C3H6IN3S2 (C2/c): theory against experiment

Volume. Calculations give 13.25 Å³/atom with r2SCAN+rVV10. Measurements give 13.44 Å³/atom (150 K, diffraction).